1. trigonal PSi [P-3m1]: r2SCAN meta-GGA computed band gap 1.19 eV [measured: PSi (Cmc21): band gap 1.71 eV]
2. 1T-HfS2, start: r²SCAN: GW (G₀W₀@r2SCAN) computed band gap 1.90 eV [measured: band gap 2.0 eV (indirect)]
3. tetragonal BaLi2Se4Si [I-42m]: HSE06 hybrid DFT computed band gap 2.81 eV [measured: band gap 2.47 eV (tetragonal)]
4. orthorhombic O9Ta2Ti2 [Pmmn]: r2SCAN meta-GGA computed band gap 3.55 eV
5. ZnCo2O4 [Fd-3m]: r2SCAN+U computed band gap 2.62 eV [measured: ZnCo2O4 (Fd-3m): band gap 1.3 eV (film, x-ray photoemission and absorption with optical spectroscopy)]
6. black As: r2SCAN+D4 computed band gap 0.07 eV [measured: band gap 0.3 eV (orthorhombic, approximate, electrical gap, conductivity vs temperature)]
7. orthorhombic O4Rh2Sr [Pnma]: HSE06 hybrid DFT computed band gap 2.48 eV
8. orthorhombic AgLuMg4S6 [Fddd]: HSE06 hybrid DFT computed band gap 3.26 eV